NaCl-type TmAs by DFT-PBE -> formation energy -1.5 eV per atom; vs measured: formation enthalpy = -72.8 kcal/mol (NaCl structure)
B2 RhGa [Pm-3m] by DFT-PBE -> formation energy -0.7 eV per atom; vs measured: formation enthalpy = -146.4 kJ/mol, or -0.7587 eV/atom (powder, high-temperature direct synthesis calorimetry)
stannite Cu2CoSnS4 by BLYP -> theoretical least direct gap 0.09 eV
Ca4GdO(BO3)3 [Cm] by PBE+D3 -> theoretical band gap 3.5 eV
6H-B phase of Ba3NiSb2O9 by B3LYP -> theoretical band gap 2.5 eV
IrSe2 [Pnma] by revPBE+D3 -> formation energy -0.3 eV per atom
thorianite (ThO2) by DFT-r2SCAN -> cohesive energy 8.05 eV per atom; vs measured: cohesive energy = 8.022 eV per atom (heats of formation)
KEuGeS4 [P2_1] by DFT-PBE (remark: without LO-TO splitting) -> highest zone-center phonon 388 cm⁻¹